{"formula": "intermetallic Mg6NbV2Pb3", "sg": "C2/m", "case": "on the lattice of Mg6Ti2NbPb3", "xc": "HSE06", "calculated band gap [eV]": 0.00}
{"formula": "Ca2Sn2AsP", "sg": "P4mm", "xc": "r2SCAN", "calculated band gap [eV]": 0.00}
{"formula": "SnPtS2Se2", "sg": "C2/m", "case": "+1.6% uniaxial strain along [001]", "xc": "PBE0", "calculated band gap [eV]": 1.62}
{"formula": "Y6C3Se2S", "sg": "C2/m", "case": "+1.5% biaxial strain in the (001) plane, other dimensions held", "xc": "r2SCAN+D3(BJ)-ATM", "calculated band gap [eV]": 0.19}
{"formula": "cesium indium chloride Cs2InCl5", "sg": "I4mm", "xc": "HSE06", "calculated band gap [eV]": 4.92}
{"formula": "barium aluminum tantalate (Ba2AlTaO6)", "sg": "Fm-3m", "xc": "evGW0@PBEsol", "calculated band gap [eV]": 5.55}
{"formula": "MgPb2SSe2", "sg": "P3m1", "xc": "HSE06", "calculated band gap [eV]": 0.81}
{"formula": "InB4N5", "sg": "Imm2", "xc": "MS2", "calculated band gap [eV]": 2.07}
{"formula": "Ag2HgSnS3Se", "sg": "Cm", "case": "-1% uniaxial strain along [010]", "xc": "PBE0-1/3", "calculated band gap [eV]": 2.01}
{"formula": "Pb2SeTe", "sg": "R-3m", "case": "-3% biaxial strain in the (0001) plane", "experiment": "unstrained PbSe0.5Te0.5 (alloy, Fm-3m): band gap 0.3 eV (300 K, optical gap)", "xc": "optB88-vdW", "calculated band gap [eV]": 0.23}
{"formula": "Ti2PtRhCu2Al2", "sg": "P-4m2", "xc": "LDA", "calculated band gap [eV]": 0.00}
{"formula": "BaLaNO", "sg": "R3m", "case": "+1.5% biaxial strain in the (10-10) plane", "xc": "ωB97X", "calculated band gap [eV]": 6.72}
{"formula": "magnesium cadmium zinc telluride MgCd2ZnTe4", "sg": "P-42m", "xc": "TASK", "calculated band gap [eV]": 2.52}
{"formula": "sodium gallium sulfide NaGaS2", "sg": "P-3m1", "case": "on the lattice of NaInS2", "xc": "evGW0@r2SCAN", "calculated band gap [eV]": 2.81}
{"formula": "ZnCdSSe", "sg": "Cm", "experiment": "Cd0.5Zn0.5S0.5Se0.5 (wurtzite, P63mc): band gap 2.43 eV (film, 300 K, optical transmission)", "xc": "r2SCAN0", "calculated band gap [eV]": 3.07}
{"formula": "SnGeO4", "sg": "I-4m2", "xc": "HSE06", "calculated band gap [eV]": 3.16}
{"formula": "Ce2O2S", "sg": "P-3m1", "xc": "HSE06", "remark": "doubtful", "calculated band gap [eV]": 2.33}
{"formula": "Si2GeGa", "sg": "Cm", "xc": "HSE06", "calculated band gap [eV]": 0.00}
{"formula": "TaNbMo", "sg": "I4/mmm", "xc": "r2SCAN", "calculated band gap [eV]": 0.00}
{"formula": "cadmium zinc telluride CdZnTe2", "sg": "P3m1", "case": "on the lattice of PbZnTe2", "xc": "HSE06", "calculated band gap [eV]": 0.00}
{"formula": "magnesium rhodium nickel carbide MgRh2NiC", "sg": "P4/mmm", "xc": "PBEsol", "calculated band gap [eV]": 0.00}
{"formula": "ZrPt2Se4Te2", "sg": "P3m1", "xc": "HSE06+D3(BJ)", "calculated band gap [eV]": 0.00}
{"formula": "cobalt nickel magnesium carbide CoNi5Mg2C2", "sg": "I4/mmm", "xc": "r2SCAN", "calculated band gap [eV]": 0.00}
{"formula": "mercury gallium selenide HgGaSe", "sg": "P-6m2", "xc": "HSE06", "calculated band gap [eV]": 0.39}
{"formula": "HfTiNS", "sg": "R3m", "xc": "LDA", "calculated band gap [eV]": 0.00}
{"formula": "intermetallic BaSrZn2Sn2", "sg": "P-3m1", "xc": "HSE06", "calculated band gap [eV]": 0.00}
{"formula": "NaRb2TlF6", "sg": "R-3", "case": "-1.5% biaxial strain in the (0001) plane", "xc": "HSE06", "calculated band gap [eV]": 5.71}
{"formula": "magnesium cyanamide (MgCN2)", "sg": "R-3m", "xc": "LDA", "calculated band gap [eV]": 3.65}
{"formula": "lithium barium scandium arsenide LiBaScAs2", "sg": "I-4m2", "xc": "HSE06", "calculated band gap [eV]": 1.20}
{"formula": "silver zinc chloride Ag2ZnCl4", "sg": "I-42m", "xc": "HSEsol", "calculated band gap [eV]": 3.70}
{"formula": "InAlPAs", "sg": "P2221", "xc": "mBEEF", "calculated band gap [eV]": 1.72}
{"formula": "Ba2TiPdO6", "sg": "Fm-3m", "xc": "HSE06", "calculated band gap [eV]": 2.09}